Computed values

## Bi2ZnB2O7 (Pba2)
r²SCAN results
pressure coefficient of the band gap dE_g/dP: -8.2 meV/GPa
calculated volumetric deformation potential of the energy gap: 0.84 eV
calculated change in the smallest direct energy gap per unit volumetric strain: 0.11 eV
bulk modulus: 102 GPa

## FeRhF$_6$ (R-3, #148)
r2SCAN+U results
pressure coefficient of the band gap dE_g/dP: 22.7 meV/GPa
calculated volumetric deformation potential of the energy gap: -0.90 eV
calculated change in the smallest direct energy gap per unit volumetric strain: -1.12 eV
slope of ln(magnetic moment) vs. ln(volume): 0.03
bulk modulus: 39.5 GPa

## ZnMnRuO$_6$ (P4$_2$nm, #102)
r2SCAN+U results
pressure coefficient of the band gap dE_g/dP: -5.9 meV/GPa
calculated volumetric deformation potential of the energy gap: 1.20 eV
slope of ln(magnetic moment) vs. ln(volume): 1.26
bulk modulus: 204 GPa

## Ba$_4$MnSn$_3$O$_{12}$ (Im-3m, #229)
r2SCAN+U results
pressure coefficient of the band gap dE_g/dP: 51.6 meV/GPa
calculated volumetric deformation potential of the energy gap: -8.25 eV
slope of ln(magnetic moment) vs. ln(volume): 0.89
bulk modulus: 160 GPa

## barium hexafluorophosphate (Ba(PF$_6$)$_2$) (P1, #1)
r2SCAN+rVV10 results
pressure coefficient of the band gap dE_g/dP: 79.9 meV/GPa
calculated volumetric deformation potential of the energy gap: -1.61 eV
calculated change in the smallest direct energy gap per unit volumetric strain: -1.91 eV
bulk modulus: 20.2 GPa

## CaAl2S4 (Cccm)
r²SCAN results
pressure coefficient of the band gap dE_g/dP: -32.9 meV/GPa
calculated volumetric deformation potential of the energy gap: 1.39 eV
calculated change in the smallest direct energy gap per unit volumetric strain: 0.95 eV
bulk modulus: 42.3 GPa

## C$_{14}$H$_{20}$Cl$_2$N$_2$Na$_2$O$_7$S$_2$ (C2, #5)
r2SCAN+rVV10 results
pressure coefficient of the band gap dE_g/dP: -17.5 meV/GPa
calculated volumetric deformation potential of the energy gap: 0.30 eV
calculated change in the smallest direct energy gap per unit volumetric strain: 0.12 eV
bulk modulus: 17.0 GPa

## Cu$_2$FeInSe$_4$ (I-42m, #121)
r²SCAN results
pressure coefficient of the band gap dE_g/dP: -8.8 meV/GPa
calculated volumetric deformation potential of the energy gap: 0.59 eV
calculated change in the smallest direct energy gap per unit volumetric strain: 0.61 eV
slope of ln(magnetic moment) vs. ln(volume): 0.17
bulk modulus: 66.5 GPa

## ordered Ca$_3$Sb$_{1.5}$P$_{0.5}$ (P2$_1$/c, #14)
r2SCAN+rVV10 results
pressure coefficient of the band gap dE_g/dP: -32.2 meV/GPa
calculated volumetric deformation potential of the energy gap: 1.16 eV
calculated change in the smallest direct energy gap per unit volumetric strain: 1.16 eV
bulk modulus: 36.1 GPa

## elpasolite Rb$_2$KGaF$_6$
r²SCAN results
pressure coefficient of the band gap dE_g/dP: 135 meV/GPa
calculated volumetric deformation potential of the energy gap: -5.88 eV
calculated change in the smallest direct energy gap per unit volumetric strain: -5.88 eV
bulk modulus: 43.5 GPa

## strontium stannate (SrSnO$_3$) (R-3c, #167)
r²SCAN results
pressure coefficient of the band gap dE_g/dP: 69.3 meV/GPa
calculated volumetric deformation potential of the energy gap: -11.3 eV
calculated change in the smallest direct energy gap per unit volumetric strain: -11.8 eV
bulk modulus: 163 GPa

## sodium magnesium fluoride (NaMgF$_3$) (Cmcm, #63)
r²SCAN results
pressure coefficient of the band gap dE_g/dP: 97.2 meV/GPa
calculated volumetric deformation potential of the energy gap: -6.87 eV
calculated change in the smallest direct energy gap per unit volumetric strain: -6.87 eV
bulk modulus: 70.6 GPa
lab value: bulk modulus 54 GPa (powder, high-pressure XRD equation of state extrapolated to zero pressure)

## AgAuIn$_2$S$_4$ (I-42m, #121)
r2SCAN+rVV10 results
pressure coefficient of the band gap dE_g/dP: 24.1 meV/GPa
calculated volumetric deformation potential of the energy gap: -1.64 eV
calculated change in the smallest direct energy gap per unit volumetric strain: -1.64 eV
bulk modulus: 67.9 GPa

## lithium orthoplumbate (Li$_4$PbO$_4$) (Cmcm, #63)
r²SCAN results
pressure coefficient of the band gap dE_g/dP: 10.6 meV/GPa
calculated volumetric deformation potential of the energy gap: -0.75 eV
calculated change in the smallest direct energy gap per unit volumetric strain: -0.75 eV
bulk modulus: 70.7 GPa

## Mg$_2$InSbN$_4$ (Pmn2$_1$, #31)
r²SCAN results
pressure coefficient of the band gap dE_g/dP: 32.9 meV/GPa
calculated volumetric deformation potential of the energy gap: -4.31 eV
calculated change in the smallest direct energy gap per unit volumetric strain: -4.31 eV
bulk modulus: 131 GPa

## BiRuO4 (C2/c)
r²SCAN results
pressure coefficient of the band gap dE_g/dP: -30.0 meV/GPa
calculated volumetric deformation potential of the energy gap: 2.73 eV
calculated change in the smallest direct energy gap per unit volumetric strain: 1.28 eV
slope of ln(magnetic moment) vs. ln(volume): -0.02
bulk modulus: 90.8 GPa